Calculated properties

The (11$\bar{2}$0) surface of WMo$_{2}$C$_{3}$ (P$\bar{6}$m2) (4.3 Å film) was studied in r2SCAN meta-GGA, where its E$_{vac}$ − E$_{F}$ equals 4.34 eV.
Hf$_{3}$ZrP$_{4}$I$_{4}$ (P3m1) was studied in HSEsol, where its computed VBM–CBM gap equals 2.12 eV.
Within DFT (PBEsol), a two-dimensional crystal of SnGeTe$_{2}$Se$_{2}$ is found to have an E$_{vac}$ − E$_{F}$ of 5.17 eV.
wolframite InTaO4 (P2/c) was studied in DFT (PBEsol), where its unit-cell parameter a equals 4.841 angstrom, its b lattice parameter equals 5.808 angstrom and its unit-cell edge length c equals 5.169 angstrom. In experiments on InTaO4 (P2/c), a = 4.826, b = 5.775, c = 5.155 Å (wolframite, powder XRD, on the paper's own axes).
The (100) surface of BCT-ZnO (8.3 Å film) was studied in WC (remark: doubtful: it includes the strain energy of another functional's geometry), where its E$_{surf}$ equals 0.88 J/m².
Within SCAN, a neutral Au-on-In antisite (4-fold site) in RbAu4In6 (P-6m2) (33-atom cell) (remark: doubtful) is found to have a D(E) averaged from about 0.4 eV below to about 0.4 eV above E$_{F}$ of 0.312 states/eV per atom.
A (100)-oriented film of WMoSi$_{4}$ (about 8 Å thick ({001} on the underlying tetragonal axes), with Al for the outermost Si) was studied in DFT (PBE), where its E$_{vac}$ − E$_{F}$ equals 3.29 eV.
Within DFT (PBEsol), Cd3HgZnTe5 (P1) is found to have a formation energy per atom of -0.33 eV per atom.
Within r²SCAN+D3(BJ), α-SnO (P4/nmm) is found to have a unit-cell parameter a of 3.800 angstrom and a unit-cell edge length c of 4.769 angstrom. Measurements on SnO (P4/nmm) find a = 3.799, c = 4.841 Å (diffraction).
Within DFT (PBE), Pd$_{3}$Pt$_{3}$Si$_{2}$Ge (Pm) is found to have a computed VBM–CBM gap of 0.00 eV.
Within r2SCAN meta-GGA, Sb substituting for Te in a sheet of InTe (1 in 18) is found to have a ΔE$_{sub}$ of 1.52 eV.
The (10-10) surface of h-MgO (P63/mmc) (9.1 Å film) was studied in DFT (PBEsol), where its average nearest-neighbor distance ⟨d$_{NN}$⟩ equals 1.988 angstrom, its vertical distance between the film's topmost and bottommost nuclei equals 7.010 angstrom and its shortest interatomic distance d$_{min}$ equals 1.966 angstrom.
Within rigid-ion Morse (force field), Al4SiO8 (C2/m) is found to have a softest optical mode frequency at q = 0 (negative if unstable) of -90.48 cm⁻¹.
Within PET-OMat-S+D3(BJ) (machine-learned potential), a neutral Mg monovacancy in Mg$_{2}$SSe (P$\bar{4}$m2) (32-atom cell, from the pure elements) is found to have an E$_{form}$ of 5.30 eV.
Within HSE06 hybrid DFT, a (110)-oriented film of K$_{2}$SiF$_{6}$ (about 12 Å thick) is found to have an ionization potential (IP) of 10.02 eV.
A two-dimensional crystal of AlB$_{3}$N$_{4}$ was studied in PET-OMat-S (machine-learned potential), where its max. Γ phonon freq. (computed cell) equals 1263 cm⁻¹.
Within DFT (PBE), a neutral Te monovacancy (site 4 of 7) in GeBiSb$_{3}$Te$_{7}$ (P3m1) (36-atom cell, from the pure elements) (remark: doubtful: it includes the strain energy of another functional's geometry) is found to have an E$_{form}$ of 1.78 eV.
The (100) surface of matlockite (PbFCl) (P4/nmm) (8.1 Å film) was studied in DFT (PBEsol), where its E$_{surf}$ equals 0.28 J/m².
Within PBEsol+D3, the (11$\bar{2}$0) surface of GaAlNAs (P3m1) (5.3 Å film) (remark: doubtful: it includes the strain energy of another functional's geometry) is found to have an E$_{surf}$ of 0.72 J/m².
Within PBE+D3(BJ), Pb on the Ga site (site 2 of 4) in In$_{4}$Ga$_{4}$SSe$_{7}$ (Pm) (25% Pb) is found to have a computed energy gap between occupied and unoccupied states of 0.000 eV.
The (110) surface of HfZrN$_{2}$ (P4/mmm) (9.0 Å film) was studied in DFT (PBEsol), where its E$_{vac}$ − E$_{F}$ equals 2.23 eV.
P on the Se site in Bi$_{2}$O$_{2}$Se (I4/mmm) (1 in 5) was studied in WC, where its computed energy gap between occupied and unoccupied states equals 0.000 eV.
Cl on the O site (next to 1 Ge and 2 Si) in GeSiO$_{4}$ (Cmmm) (1 in 16) was studied in PBE+D3(BJ) (remark: doubtful: it includes the strain energy of another functional's geometry), where its ΔE$_{sub}$ equals 5.02 eV.
The (010) surface of Y2Al3SnSi (Cm) (4.1 Å film) was studied in r2SCAN meta-GGA, where its E$_{vac}$ − E$_{F}$ equals 4.23 eV.